DFT results

With BEEF-vdW, we obtain for gamma-CsPbI3 [Pnma] a formation energy per atom of -1.1 eV per atom. As measured, it has a formation enthalpy of -538.9 kJ/mol (solution calorimetry in DMSO).
Calculations on Ag₂Nb(S₂)(P₂S₆) [Pnma, No. 62] with optB86b-vdW yield a formation energy per atom of -0.4 eV per atom.
Calculations on Sn2P2Se6 [P21/c] with SCAN yield a formation energy per atom of -0.3 eV per atom.
Calculations on ZrSeS [P3m1] with DFT (r2SCAN) yield a formation energy per atom of -1.7 eV per atom.
With HSE06+D3, we obtain for Ba3Er2P4S16 [Pbcn] a formation energy per atom of -1.4 eV per atom.
Calculations on cubic spinel ZnGa₂O₄ with hybrid DFT (HSE06) yield a formation energy per atom of -1.9 eV per atom.
Calculations on spinel MnV₂O₄ with vdW-DF3-opt2 yield a formation energy per atom of -2.2 eV per atom.
Calculations on InSb₂S₄Cl [C2/m, No. 12] with LAK yield a formation energy per atom of -0.6 eV per atom.
With DFT-PBEsol, we obtain for AuSe [C2/m, No. 12] a formation energy per atom of -0.1 eV per atom. Experiment gives AuSe (C2/m) a formation enthalpy of -8.361 kJ/mol (powder, 298.15 K, EMF of solid-state galvanic cells).
Calculations on BaAl₄Se₇ [Pc, No. 7] with PBE0 yield a formation energy per atom of -1.3 eV per atom.
With r2SCAN0, we obtain for hexagonal ReB₂ a formation energy per atom of -0.5 eV per atom.
Calculations on NaCl-type ThS with r2SCAN+rVV10 yield a formation energy per atom of -2.1 eV per atom. When it is measured, the formation enthalpy is -94.5 kcal/mol (single crystal, 298 K).
With optB86b-vdW, we obtain for CaBi₂ [Cmcm, No. 63] a formation energy per atom of -0.6 eV per atom.
Calculations on LuNiSi₃ [Cmmm, No. 65] with DFT-PBEsol yield a formation energy per atom of -0.7 eV per atom.
With r2SCAN+D4, we obtain for antifluorite Rb2O [Fm-3m] a formation energy per atom of -1.1 eV per atom. As measured, it has a formation enthalpy of -78.9 kcal/mol, or -1.14 eV/atom (marked doubtful in source).
Calculations on Sm2Ti2O5S2 [I4/mmm] with MS2 yield a formation energy per atom of -3.0 eV per atom.